DFT results

At the DFT (PBE) level, t-lanthanum niobate (biaxially strained by +1.5% in the (001) plane, cell otherwise fixed) (remark: doubtful) shows a reciprocal of the direction-averaged inverse hole effective mass of 2.391 m0. According to DFT (PBEsol), wurtzite lanthanum nitride in P6_3mc, hexagonal has an average volume per atom of 21.3 Å3/atom. When LaN (Fm-3m) is measured, the volume is 18.50 Å³/atom (diffraction). According to AM05, ordered Ni2Ge0.5Sn0.5 in P-6m2, hexagonal has a calculated electronic band gap of 0.00 eV. According to optB88-vdW, HfTi4V2N7 in R3m (remark: doubtful: it includes the strain energy of another functional's geometry) has a heat of formation of -1.80 eV/atom.